Within PBE0, CoP₃ (cobalt triphosphide) [Im3̄, no. 204] is found to have a cell length a of 7.655 Å. Experiment gives it a = 7.707 Å.